BaCuBi (P63/mmc): theory against experiment

Volume
- measured: 30.43 Å³/atom (diffraction)
- calculated, MACE-MPA-0 (machine-learned potential): 30.9 Å³/atom
- calculated, r²SCAN+rVV10: 30.25 Å³/atom
- calculated, PET-MAD-S 1.6 (machine-learned potential): 30.72 Å³/atom
- calculated, WC: 29.44 Å³/atom
- calculated, r²SCAN: 30.88 Å³/atom
- calculated, GGA-PBEsol: 29.65 Å³/atom
- calculated, HSE: 31.1 Å³/atom
- calculated, GGA-PBE: 31.47 Å³/atom

Lattice constant c
- measured: 9.438 Å (diffraction)
- calculated, GGA-PBEsol: 9.427 Å
- calculated, r²SCAN: 9.605 Å

Lattice constant a
- measured: 4.726 Å (diffraction)
- calculated, r²SCAN: 4.72 Å
- calculated, GGA-PBEsol: 4.668 Å